Simulation summary

AsSeCl in No. 186 by r2SCAN+D3(BJ) → calculated bandgap energy 1.32 eV
TaRu₂In (110) surface in No. 123, 6.7 Å film by HSEsol → calculated bandgap energy 0.00 eV
Ta2Ge in Pnma by LDA → calculated bandgap energy 0.00 eV [lab value: Ta2Ge (phase not stated): band gap = 0 eV (a metal, no gap)]
Cd₃Hg₂S₄Te (010) surface in No. 44, 8.5 Å film by HSE06 → calculated bandgap energy 1.25 eV
V₅Ru₆Zn (010) surface in No. 65, 6.3 Å film by HSE06 → calculated bandgap energy 0.00 eV
BeZn2CdSeTe3 in Cm by r²SCAN → calculated bandgap energy 1.42 eV
Pd₆Al₅ (001) surface in No. 71, 12.9 Å film by r2SCAN+rVV10+SOC → calculated bandgap energy 0.00 eV
TiNbMo₅ (100) surface in No. 42, 7.9 Å film by HSE06 → calculated bandgap energy 0.00 eV
LaYO₃ (101̄1) surface in No. 191, 12.1 Å film by r²SCAN → calculated bandgap energy 2.62 eV
Zn₅SeTe₄ in No. 82 by evGW0@r2SCAN → calculated bandgap energy 2.57 eV
GeO₂ (110) surface in No. 12, 11.3 Å film by HSE06 → calculated bandgap energy 3.51 eV [lab value: bulk GeO2 (rutile, P42/mnm): band gap = 4.6 eV (single crystal, spectroscopic ellipsometry)]
Pd3In2Sb in Cmcm by HSE06 → calculated bandgap energy 0.00 eV
ScCuSe2 in P3m1 by HSE06 → calculated bandgap energy 1.64 eV
Y6AuSe5 in C2/m, (010) surface, 12.1 Å film by HSE06 → calculated bandgap energy 0.00 eV
CaRuSn (100) surface in No. 129, 11.3 Å film by HISS → calculated bandgap energy 0.00 eV
Sr₂Ir₂Sn in No. 15 by PBEsol → calculated bandgap energy 0.00 eV
Pt₂PdGe₄ in No. 166 by PBEsol → calculated bandgap energy 0.00 eV
MgB in No. 166 by HSE06 → calculated bandgap energy 0.00 eV
Rb₂CaSn₂Se₄ in No. 12 by HSE12 → calculated bandgap energy 1.35 eV
YScPd (001) surface in No. 62, 4.2 Å film by HSE06 → calculated bandgap energy 0.00 eV
Cd₂SnPbP₃Sb in No. 1 by r2SCAN50 → calculated bandgap energy 2.05 eV
Mg₂LaZn₂Sn₂ (112̄0) surface in No. 166, 11.7 Å film by r2SCAN+SOC → calculated bandgap energy 0.00 eV
CaIrSn (100) surface in No. 129, 8.8 Å film by WC → calculated bandgap energy 0.00 eV
SnSSe in No. 12 by HSE06+D3 → calculated bandgap energy 1.61 eV [lab value: SnSSe (alloy, P-3m1): band gap = 1.59 eV (nanostructure, diffuse reflectance)]
MgCuSiO₄ in No. 74 by HSE06 → calculated bandgap energy 2.87 eV
CsLiPbSe2 in C2/m, (010) surface, 9.0 Å film by HSE06 → calculated bandgap energy 2.56 eV
TiSn4S5Se5 in Cm, sheet, 1 layer by HSE03 → calculated bandgap energy 0.81 eV
BeCdSe₂ (100) surface in No. 31, 11.7 Å film by HSE06 → calculated bandgap energy 2.96 eV
Pt₂Ag (100) surface in No. 11, 8.1 Å film by HSE06 → calculated bandgap energy 0.00 eV
BaCd₂ (110) surface in No. 74, 4.4 Å film by PBEsol → calculated bandgap energy 0.00 eV
RhCo4 in R-3m, (10-11) surface, 8.8 Å film by PBEsol → calculated bandgap energy 0.00 eV
Nb5Ga3 in I4/mcm, (101) surface, 11.3 Å film by BEEF-vdW → calculated bandgap energy 0.00 eV [lab value: bulk Nb5Ga3 (tetragonal, I4/mcm): band gap = 0 eV (a metal, no gap)]